Computed values

tetragonal Mn3Ge (No. 139) was studied in DFT (PBE), where its volume equals 12 Å³ per atom. CoMoCl5 (No. 12) was studied in r2SCAN+U, where its volume equals 24 Å³ per atom. Within DFT (r2SCAN), MnCu (No. 123) is found to have a volume of 13 Å³ per atom. CuIn2TiO6 (P1) was studied in r2SCAN+U, where its volume equals 11 Å³ per atom. Within DFT (PBE), PrScO3 (No. 62) is found to have a volume of 13 Å³ per atom. Experimentally, it has a volume of 13.01 Å³/atom (298 K, diffraction). CsFeF5 (No. 83) was studied in r2SCAN+U, where its volume equals 18 Å³ per atom. V2FePt3 (No. 129) was studied in DFT (r2SCAN), where its volume equals 14 Å³ per atom. Cs2CrSnCl6 (I4/mmm) was studied in r2SCAN+rVV10, where its volume equals 29 Å³ per atom. Within r2SCAN+U, Li3MgNbO5 (No. 15) is found to have a volume of 9 Å³ per atom. Within DFT (r2SCAN), Ir2ZnB2 (No. 139) is found to have a volume of 11 Å³ per atom. As measured, it has a volume of 11.08 Å³/atom (diffraction). NaInF4 (No. 143) was studied in DFT (r2SCAN), where its volume equals 11 Å³ per atom. Within DFT (r2SCAN), Sc4Co2Cd2In3 (No. 10) is found to have a volume of 20 Å³ per atom. Within DFT (r2SCAN), CaBeC (No. 62) is found to have a volume of 13 Å³ per atom. MgNb2O4 (Pnnm) was studied in DFT (r2SCAN), where its volume equals 11 Å³ per atom. PdSeO3 (No. 12) was studied in HSE06+D3, where its volume equals 15 Å³ per atom. Measurements on PdSeO3 (P21/m) find a volume of 15.14 Å³/atom (193 K, diffraction). Ru2MnGe (No. 123) was studied in DFT (r2SCAN), where its volume equals 13 Å³ per atom. Within r2SCAN+U, LiTlF4 (No. 88) is found to have a volume of 12 Å³ per atom. CeSnF7 (No. 4) was studied in r2SCAN+U, where its volume equals 17 Å³ per atom. Within DFT (r2SCAN), Cu3Tc4O12 (Im-3) is found to have a volume of 11 Å³ per atom. Within DFT (PBE), LaNiO3 (R-3c) is found to have a volume of 11 Å³ per atom. When it is measured, the volume is 11.30 Å³/atom (diffraction). WReB4 (No. 25) was studied in DFT (r2SCAN), where its volume equals 9 Å³ per atom. Within DFT (r2SCAN), MgH2 (No. 61) is found to have a volume of 9 Å³ per atom. When MgH2 (P42/mnm) is measured, the volume is 10.27 Å³/atom (diffraction). NaBi3O4Br2 (Amm2) was studied in r2SCANh, where its volume equals 20 Å³ per atom. Within r2SCAN+U+rVV10, Fe2O3 (No. 62) is found to have a volume of 11 Å³ per atom. In the lab, Fe2O3 (R-3c) shows a volume of 10.04 Å³/atom (diffraction). Gd2Bi (No. 139) was studied in DFT (r2SCAN), where its volume equals 31 Å³ per atom. Within DFT (r2SCAN), Gd2Cu9Al8 (R-3m) is found to have a volume of 15 Å³ per atom. LaMg2Ag (Fm-3m) was studied in DFT (r2SCAN), where its volume equals 24 Å³ per atom. Within DFT (r2SCAN), Cs2PtO3 (No. 71) is found to have a volume of 22 Å³ per atom. Within DFT (PBE), KCr2Cl5 (No. 123) is found to have a volume of 33 Å³ per atom. Within DFT (r2SCAN), ReNiSi (No. 189) is found to have a volume of 12 Å³ per atom. Sb2O3 (No. 143) was studied in DFT (PBE), where its volume equals 32 Å³ per atom. Experimentally, Sb2O3 (Fd-3m) has a volume of 17.10 Å³/atom (diffraction). Within r2SCAN+U+rVV10, CsTiCl4 (No. 38) is found to have a volume of 31 Å³ per atom.